r2SCAN+rVV10 run on C4H14N2O7S2Zn in P-1 finished: ΔE_hull = 161 meV per atom, cohesive energy = 4.05 eV atom⁻¹, density = 2.13 g cm⁻³
r2SCAN+rVV10 run on LiCuGeS3 in P21/m finished: effective hole mass parallel to b = 0.44 m_e, mh* normal to the bc plane = 13 m_e
r²SCAN run on La6AgAu in I4/mmm finished: ħω_p = 2.81 eV, root mean square (RMS) electron velocity on the Fermi surface = 3.27 ×10⁵ m/s, bulk resistivity × electron mean free path = 22.4 ×10⁻¹⁶ Ω m², minimum unscreened plasma frequency = 1.10 eV, largest principal plasma frequency = 3.35 eV, electrical resistivity times electron mean free path (ρ·λ) for transport along the best axis = 16.1 ×10⁻¹⁶ Ω m²
r²SCAN run on HfZr3Cu2 in P4mm finished: G-modulus = 51.0 GPa, Young's modulus of elasticity = 134 GPa, Poisson's ratio = 0.31, density = 8.39 g cm⁻³, bulk modulus = 117 GPa, universal anisotropy = 0.45
r2SCAN+rVV10 run on LiAg2LaCl6 in R3 finished: energy separation between the two highest valence bands = 0.00 eV
r2SCAN+rVV10 run on C10H10BrF6N2P in P21/c finished: conduction-band effective mass = 2.00 m_e
r²SCAN run on HfAgZn2 in Cmcm finished: volume = 17 Å³/atom
r²SCAN run on KPO3NH3 (potassium hydrogen phosphoramidate) in P21/c finished: dNN(N–H) = 1.04 Å, dNN(P–O) = 1.51 Å, dNN(K–O) = 2.69 Å
r2SCAN+rVV10 run on C12H10Cu3I3N6 in P-1 finished: dNN(Cu–I) = 2.52 Å
r²SCAN run on Sc2FeCu in P4/mmm finished: bulk resistivity times mean free path along the axis where the product is largest = 11.4 ×10⁻¹⁶ Ω m², transport spin polarization = 45 %
r2SCAN+rVV10 shifted to the HSE06 gap run on Tl5PS4Cl2 in Amm2 finished: refractive index along the a axis at 589 nm = 2.66, n (E ∥ b, λ = 589 nm) = 2.76, nc(589 nm) = 2.53
HSE run on RbIn(PO4)(OH) in P43212 finished: calculated band gap = 5.4 eV
r2SCAN+rVV10 run on Sr2RhPt3Bi4 in P-4m2 finished: 400–700 nm absorption cross section per volume of a sphere in water in the small-particle limit = 22 μm²/μm³, 700–1350 nm absorption cross section per volume of a sphere in water in the small-particle limit = 7.5 μm²/μm³
r²SCAN run on SrMg3Ga2 in Immm finished: mean Sr Bader volume = 20.6 Å³, mean Mg Bader volume = 10.5 Å³, mean Ga Bader volume = 46.3 Å³
r²SCAN run on DyPd2Ge2 in I4/mmm finished: average net Bader charge per Dy atom = 1.69 e, average net Bader charge per Pd atom = -0.61 e, average net Bader charge per Ge atom = -0.23 e
r2SCAN+rVV10 run on C10H8F3NO in P-1 finished: ΔHf = -0.4 eV atom⁻¹
r2SCAN shifted to the HSE06 gap + spin-orbit coupling run on Cs2ThAt6 in Fm-3m finished: n∞ = 2.16, electronic dielectric constant = 4.66, refractive index n (λ = 589 nm) = 2.33, direct absorption edge (α = 1 μm⁻¹) = 2.78 eV, calculated absorption onset energy minus bandgap = 0.08 eV, direct absorption edge (α = 10 μm⁻¹) = 3.06 eV
r2SCAN+U+rVV10 run on TlSn2VBr8 in P-1 finished: net magnetization = 0.2 μB/atom
r²SCAN run on Sr2PtGa7 in P-4m2 finished: smallest gallium–gallium separation d_min = 2.57 Å, dNN(Pt–Ga) = 2.57 Å, dNN(Sr–Ga) = 3.33 Å
r²SCAN run on YSc4Rh5 in P4/mmm finished: L* (CIELAB colour) = 74, CIELAB a* = 4, CIE 1976 b* coordinate = 21, CIELAB chroma = 21
r²SCAN run on K2UAs2O9 in Pmmn finished: occupation n_3p per K atom = 6.0, VBM-referenced center of mass of the occupied K 3p partial DOS = -10.82 eV, occupation n_6d per U atom = 1.7, VBM-referenced center of mass of the occupied U 6d partial DOS = -2.99 eV, occupation n_5f per U atom = 2.6, VBM-referenced center of mass of the occupied U 5f partial DOS = -1.43 eV
r2SCAN+rVV10 run on C5H3AgBrNO3S in C2/c finished: ΔE_hull = 323 meV per atom, cohesive energy = 4.74 eV atom⁻¹, density = 3.14 g cm⁻³
r²SCAN run on SiO2 in I-4 finished: volume = 16 Å³/atom [expt.: SiO2 (P3221): volume 12.54 Å³/atom (diffraction)]
r²SCAN run on MgMnB4 in Cmmm finished: bulk modulus B0 = 194 GPa